DFT results

Nb3Ga [P4/mmm] by r2SCAN => volume 17.6 Å³/atom; vs experiment: Nb3Ga (Pm-3n): volume = 17.21 Å³/atom (diffraction)
ordered K1.5Na0.5HfTe3 [C2/m] by r2SCAN+rVV10 => volume 32.9 Å³/atom